compound & symmetry & experiment & theory & computed band gap [eV] \\
\hline
LaCd2SbO6 & P4_2/n, tetragonal & - & DD-r2SCANH with spin-orbit coupling & 3.85 \\
bismoclite (bismuth chloride oxide) & - & band gap = 3.3 eV (matlockite, indirect, approximate) & hybrid DFT (HSE06) & 3.61 \\
niobium oxyphosphate & Imm2, orthorhombic & - & DFT (r2SCAN) & 3.54 \\
defect chalcopyrite HgAl2S4 & - & - & DD-r2SCANH with spin-orbit coupling & 3.68 \\
YThRu4 & F-43m & - & DFT (r2SCAN) & 0.00 \\
rubidium dititanate & C2/m, monoclinic & - & hybrid DFT (HSE06) & 5.15 \\
RbLiSnO2 & C2/m, monoclinic & - & hybrid DFT (HSE06) & 2.88 \\
TcRhSi2 & P2_1, monoclinic & - & DFT (r2SCAN) & 0.00 \\
RbNaSiO3 & P2_1, monoclinic & - & DFT (r2SCAN) & 4.80 \\
ilmenite silver antimonate & - & optical gap = 2.5 eV (at room temperature, by spectroscopic ellipsometry, on a pressed pellet) & DD-r2SCANH with spin-orbit coupling & 2.58 \\
AgRhS2 & C2/m, monoclinic & - & DFT (r2SCAN) & 0.70 \\
NaScS2 & R-3m, rhombohedral & - & hybrid DFT (HSE06) & 2.71 \\
RbBr3 & R-3m & - & DD-r2SCANH with spin-orbit coupling & 4.03 \\
thallium selenite & P6_3, hexagonal & - & r2SCAN+rVV10 & 2.55 \\
SrCaHg & Pnma, orthorhombic & - & hybrid DFT (HSE06) & 0.00 \\
NaCuTiS3 & Pnma, orthorhombic & - & hybrid DFT (HSE06) & 0.95 \\
Lu3InO6 & R-3, rhombohedral & - & DD-r2SCANH with spin-orbit coupling & 6.06 \\
gamma′-vanadium(V) oxide & Pnma, orthorhombic & V2O5 (orthorhombic alpha-V2O5, Pmmn): optical gap = 2.47 eV (powder, UV-Vis absorption) & DFT (r2SCAN) & 1.39 \\
NaCo(CO3)2 & P-31c, trigonal & - & DFT (r2SCAN) & 2.14 \\
Sr2IrAl & Amm2 & - & DFT (r2SCAN) & 0.00 \\
CsYHgTe3 & Cmcm, orthorhombic & - & hybrid DFT (HSE06) & 1.74 \\
NaAlSiO4 & I-4, tetragonal & - & hybrid DFT (HSE06) & 6.71 \\
Cs2Cr2O7 & Cm, monoclinic & - & hybrid DFT (HSE06) & 4.05 \\
RbKSe & P4/nmm, tetragonal & - & hybrid DFT (HSE06) & 2.83 \\
Na3PO4 & Pmn21 & - & DFT (r2SCAN) & 4.62 \\
scheelite-type silver pertechnetate & I4_1/a, tetragonal & - & hybrid DFT (HSE06) & 2.55 \\
SrBiO2I & Cmcm, orthorhombic & - & G0W0 with spin-orbit coupling & 4.40 \\
Ti3TcH4 & P4/mmm, tetragonal & - & DFT (r2SCAN) & 0.00 \\
RbCuO & I4/mmm, tetragonal & - & rev-vdW-DF2 & 1.16 \\
Ti2PoO6 & P-31m, trigonal & - & hybrid DFT (HSE06) & 2.46 \\
Ti2GaN & P63/mmc & - & DFT-PBEsol & 0.00 \\
GaAsO4 & P-43n & - & hybrid DFT (HSE06) & 5.76 \\